Simulation summary

PET-MAD-S 1.6+D3(BJ) (machine-learned potential) gives ordered GaP0.5As0.375Sb0.125 (P3m1, no. 156) (remark: without LO-TO splitting) a highest phonon wavenumber at q = 0 (without LO–TO splitting) of 383 1/cm.

r2SCAN meta-GGA gives CaY2InS (P4/mmm, no. 123) (on the lattice of CaLa2InS) (remark: without LO-TO splitting) a highest phonon wavenumber at q = 0 (without LO–TO splitting) of 400 1/cm.

r2SCAN meta-GGA predicts that PdSnF6 (R-3, no. 148) (-0.75% biaxial strain in the (0001) plane) (remark: without LO-TO splitting) has a highest phonon wavenumber at q = 0 (without LO–TO splitting) of 553 1/cm.

r2SCAN meta-GGA predicts that Ta4Pd5Pt (Cmmm) (remark: without LO-TO splitting) has a highest phonon wavenumber at q = 0 (without LO–TO splitting) of 202 1/cm.

MACE-MPA-0 (machine-learned potential) predicts that Mg2TiGa (P4/mmm, no. 123) (remark: without LO-TO splitting) has a highest phonon wavenumber at q = 0 (without LO–TO splitting) of 300 1/cm.

MACE-MPA-0 (machine-learned potential) predicts that BaMnPF (P4/nmm) (remark: doubtful: it relaxed to a cell whose proportions differ from the given one's by over 8%; without LO-TO splitting) has a highest phonon wavenumber at q = 0 (without LO–TO splitting) of 271 1/cm.

HSE06 hybrid DFT gives CaSc2Ru (P4/mmm, no. 123) (remark: without LO-TO splitting) a highest phonon wavenumber at q = 0 (without LO–TO splitting) of 302 1/cm.

CHGNet 0.3.0 (machine-learned potential) predicts that NbPt2 (Immm) (+2% uniaxial strain along [010]) (remark: without LO-TO splitting) has a highest phonon wavenumber at q = 0 (without LO–TO splitting) of 110 1/cm.

PET-OMat-S (machine-learned potential) predicts that ScInN2 (C2/m) (remark: without LO-TO splitting) has a highest phonon wavenumber at q = 0 (without LO–TO splitting) of 564 1/cm.

PET-OMAD-S (machine-learned potential) predicts that ZrAl2Ga (I4/mmm, no. 139) (remark: without LO-TO splitting) has a highest phonon wavenumber at q = 0 (without LO–TO splitting) of 299 1/cm.

DFT (PBEsol) predicts that PtAg3 (Pm-3m, no. 221) (+1% uniaxial strain along [111]) (remark: without LO-TO splitting) has a highest phonon wavenumber at q = 0 (without LO–TO splitting) of 188 1/cm.

HSE06 hybrid DFT gives tetragonal YC2 (I4/mmm) (+1% biaxial strain in the (001) plane) (remark: without LO-TO splitting) a highest phonon wavenumber at q = 0 (without LO–TO splitting) of 1722 1/cm.

When BN (hexagonal, AA' stacking, P63/mmc) is measured, the highest zone-centre phonon is 1367 cm⁻¹ (infrared spectroscopy). PBEsol+D3(BJ) gives wurtzite BN (remark: without LO-TO splitting) a highest phonon wavenumber at q = 0 (without LO–TO splitting) of 1125 1/cm.

PET-OMat-S (machine-learned potential) predicts that Au3InSb2 (I4/mmm, no. 139) (remark: without LO-TO splitting) has a highest phonon wavenumber at q = 0 (without LO–TO splitting) of 136 1/cm.

MACE-MPA-0 (machine-learned potential) gives Pt5Au (Cmmm, no. 65) (remark: without LO-TO splitting) a highest phonon wavenumber at q = 0 (without LO–TO splitting) of 167 1/cm.

PET-OMat-S (machine-learned potential) gives TiIrCoGe (I-4m2, no. 119) (-1% uniaxial strain along [001]) (remark: without LO-TO splitting) a highest phonon wavenumber at q = 0 (without LO–TO splitting) of 273 1/cm.